Calculated properties

At the PBE+U level, CaLuVO4 [Aem2, no. 39] shows a net magnetic moment μ of 0.3 Bohr magnetons per atom.

At the DFT-LDA level, YMnAl [P4/nmm, no. 129] (on the lattice of YMnSi) shows a net magnetic moment μ of 0.8 Bohr magnetons per atom.

According to DFT-LDA, gamma′-Ni3Al [Pm-3m] has a net magnetic moment μ of 0.2 Bohr magnetons per atom. Experiment gives it a saturation moment per atom of 0.0563 μB (magnetization measurement).

At the GGA-PBEsol level, bcc iron [Im-3m, no. 229] shows a net magnetic moment μ of 2.2 Bohr magnetons per atom. Measurements on Fe (Im-3m) find a saturation moment per atom of 2.2 μB (bulk).

At the GGA-PBE level, manganese aluminum boride MAB phase (spins ferromagnetic) shows a net magnetic moment μ of 0.2 Bohr magnetons per atom.

At the GGA-PBE level, CrIr3Si4 [R3, no. 146] shows a net magnetic moment μ of 0.1 Bohr magnetons per atom.

According to PBE+U, V5BO9 [Cmc21, no. 36] has a net magnetic moment μ of 0.7 Bohr magnetons per atom.

At the r²SCAN level, RbVF3 [Pm-3m, no. 221] shows a net magnetic moment μ of 0.0 Bohr magnetons per atom.

According to r²SCAN, V3Co2NiSi3 [P3m1, no. 156] (+0.8% uniaxial strain along [1-100]) (remark: doubtful: the run may have ended in a false, metastable or unconverged electronic or spin state) has a net magnetic moment μ of 0.1 Bohr magnetons per atom.

At the PBE+U level, Cs3KMn2F12 [P-4m2, no. 115] shows a net magnetic moment μ of 0.3 Bohr magnetons per atom.

According to r²SCAN, RbMnMo2O8 [C2/m, no. 12] has a net magnetic moment μ of 0.0 Bohr magnetons per atom.

At the GGA-PBE level, VAgIn2P7 [P21/m, no. 11] shows a net magnetic moment μ of 0.0 Bohr magnetons per atom.

According to DFT-LDA, Fe2Co2N [P4/mmm, no. 123] has a net magnetic moment μ of 1.5 Bohr magnetons per atom.

At the r²SCAN level, Ru3Co5Si8 [Cm, no. 8] shows a net magnetic moment μ of 0.1 Bohr magnetons per atom.

According to DFT-LDA, Fe6ZnSn [P2/m, no. 10] has a net magnetic moment μ of 1.8 Bohr magnetons per atom.

According to DFT-LDA, VNbS4 [P-6m2, no. 187] (-2.4% biaxial strain in the (0001) plane) has a net magnetic moment μ of 0.0 Bohr magnetons per atom.

According to r²SCAN, Li4MnTeO6 [C2, no. 5] has a net magnetic moment μ of 0.0 Bohr magnetons per atom.

At the PBE+U level, SrCoSiO4 [Pnma, no. 62] shows a net magnetic moment μ of 0.0 Bohr magnetons per atom.

At the PBE+U level, BaTi2Cr2O9 [Pmmn, no. 59] shows a net magnetic moment μ of 0.3 Bohr magnetons per atom.

According to r²SCAN, Ba2Mn3As2O2 [I-4m2] (-3% uniaxial strain along [110]) has a net magnetic moment μ of 0.5 Bohr magnetons per atom.

At the DFT-LDA level, iron palladium [R-3m, no. 166] (-3% biaxial strain in the (0001) plane, other dimensions held) shows a net magnetic moment μ of 1.5 Bohr magnetons per atom. As measured, unstrained FePd (alloy, Fm-3m) has a saturation moment per atom of 1.685 μB (magnetic induction).

According to DFT-LDA, CoPdGe [P4/nmm, no. 129] (on the lattice of TiPdGe) has a net magnetic moment μ of 0.2 Bohr magnetons per atom.

At the DFT-LDA level, Ni4SiGeO8 [F-43m] shows a net magnetic moment μ of 0.6 Bohr magnetons per atom.

According to DFT-LDA, a two-dimensional structure of NdLaSe6 has a net magnetic moment μ of 0.4 Bohr magnetons per atom.